DFT results

NbTiN$_{2}$ (niobium titanium nitride) [No. 164]
functional: DFT (PBE)
theoretical density: 6.718 g/cm^3
average nearest-neighbor distance: 2.174 angstrom
cell length a: 2.942 angstrom
unit-cell parameter c: 5.566 angstrom
average bond length from Ti to its 6 closest atoms: 2.151 angstrom

In3AlPNSb2 [Pmm2], 1 + 1 superlattice
functional: DFT (PBEsol)
theoretical density: 5.573 g/cm^3
average nearest-neighbor distance: 2.411 angstrom
cell length a: 3.572 angstrom
b: 4.398 angstrom
unit-cell parameter c: 12.52 angstrom
average bond length from N to its 2 closest atoms: 1.949 angstrom

HfWN$_{2}$ (hafnium tungsten nitride) [No. 187]
functional: DFT (PBE)
theoretical density: 14.79 g/cm^3
average nearest-neighbor distance: 2.195 angstrom
cell length a: 2.965 angstrom
unit-cell parameter c: 5.755 angstrom
average bond length from W to its 6 closest atoms: 2.152 angstrom

Mg2RbAgF6 [P4/mmm], 2 + 2 superlattice
functional: DFT (PBE)
theoretical density: 4.446 g/cm^3
average nearest-neighbor distance: 2.179 angstrom
cell length a: 4.051 angstrom
unit-cell parameter c: 16.20 angstrom
average bond length from Ag to its 12 closest atoms: 2.832 angstrom
average bond length from Rb to its 12 closest atoms: 2.897 angstrom

WSiGe [No. 59], (2+2) SL
functional: DFT (PBE)
theoretical density: 10.83 g/cm^3
average nearest-neighbor distance: 2.642 angstrom
cell length a: 3.280 angstrom
b: 8.072 angstrom
unit-cell parameter c: 6.593 angstrom
average bond length from Si to its 10 closest atoms: 2.666 angstrom

Na2Ag2TeSe [P4/nmm], 2 + 2 superlattice
functional: DFT (PBEsol)
theoretical density: 5.633 g/cm^3
average nearest-neighbor distance: 2.872 angstrom
cell length a: 4.351 angstrom
unit-cell parameter c: 14.58 angstrom
average bond length from Se to its 9 closest atoms: 2.951 angstrom
average bond length from Te to its 9 closest atoms: 3.029 angstrom

Nb$_{2}$AlC MAX phase [No. 194]
functional: DFT (PBE)
theoretical density: 6.388 g/cm^3
average nearest-neighbor distance: 2.356 angstrom
cell length a: 3.113 angstrom
unit-cell parameter c: 13.93 angstrom
average bond length from Al to its 12 closest atoms: 2.993 angstrom
experimental value: density = 6.44 g/cm³ (ceramic), a = 3.106 Å (powder, X-ray diffraction)

Ru$_{4}$Ir$_{2}$CoNi intermetallic [No. 59], (2+2) SL
functional: DFT (PBE)
theoretical density: 14.20 g/cm^3
average nearest-neighbor distance: 2.623 angstrom
cell length a: 3.719 angstrom
b: 7.664 angstrom
unit-cell parameter c: 7.437 angstrom
average bond length from Co to its 12 closest atoms: 2.648 angstrom

orthorhombic silicon diselenide
functional: r²SCAN+D3(BJ)
theoretical density: 3.682 g/cm^3
average nearest-neighbor distance: 2.281 angstrom
cell length a: 5.944 angstrom
b: 9.669 angstrom
unit-cell parameter c: 5.839 angstrom
average bond length from Se to its 2 closest atoms: 2.281 angstrom
experimental value: density = 3.65 g/cm³, a = 6.003 Å (quoted from Pearson's Handbook, on the paper's own axes)

bct Sn [I4/mmm]
functional: DFT (PBE)
theoretical density: 7.060 g/cm^3
average nearest-neighbor distance: 3.347 angstrom
cell length a: 3.555 angstrom
unit-cell parameter c: 4.419 angstrom
average bond length from Sn to its 12 closest atoms: 3.416 angstrom
experimental value: a = 3.182, c = 5.831 Å (diffraction); Sn (phase not stated): density = 7.3 g/cm³ (293 K, higher of two allotrope values)

Cd$_{2}$MgZnTe$_{4}$ (cadmium magnesium zinc telluride) [No. 17], (2+2) SL
functional: DFT (PBEsol)
theoretical density: 5.298 g/cm^3
average nearest-neighbor distance: 2.718 angstrom
cell length a: 6.385 angstrom
b: 12.76 angstrom
unit-cell parameter c: 6.348 angstrom
average bond length from Zn to its 4 closest atoms: 2.645 angstrom

CdHgZn$_{2}$S$_{2}$Se$_{2}$ [No. 156], (2+2) SL
functional: r2SCAN meta-GGA
theoretical density: 5.708 g/cm^3
average nearest-neighbor distance: 2.419 angstrom
cell length a: 4.080 angstrom
unit-cell parameter c: 26.88 angstrom
average bond length from Hg to its 4 closest atoms: 2.576 angstrom
average bond length from Cd to its 4 closest atoms: 2.561 angstrom

CoNiGeSi [Pm], 2 + 2 superlattice
functional: DFT (PBE)
theoretical density: 7.124 g/cm^3
average nearest-neighbor distance: 2.306 angstrom
cell length a: 5.940 angstrom
b: 3.190 angstrom
unit-cell parameter c: 10.74 angstrom
conventional unit cell angle β: 90.03 degrees

CuCoNiGe2 [Pm], 4 + 4 superlattice
functional: DFT (PBE)
theoretical density: 8.250 g/cm^3
average nearest-neighbor distance: 2.431 angstrom
cell length a: 6.755 angstrom
b: 3.874 angstrom
unit-cell parameter c: 10.04 angstrom
conventional unit cell angle β: 90.14 degrees

Ti2NbVCr2N6 [P3m1], 1 + 1 superlattice
functional: DFT (PBEsol)
theoretical density: 6.487 g/cm^3
average nearest-neighbor distance: 2.068 angstrom
cell length a: 2.972 angstrom
unit-cell parameter c: 14.31 angstrom
average bond length from Nb to its 6 closest atoms: 2.173 angstrom
average bond length from V to its 6 closest atoms: 2.071 angstrom

MnFe$_{3}$Ni$_{3}$Co intermetallic [No. 25], (2+2) SL
functional: DFT (PBEsol)
theoretical density: 8.667 g/cm^3
average nearest-neighbor distance: 2.395 angstrom
cell length a: 4.013 angstrom
b: 8.038 angstrom
unit-cell parameter c: 5.434 angstrom
average bond length from Fe to its 8 closest atoms: 2.424 angstrom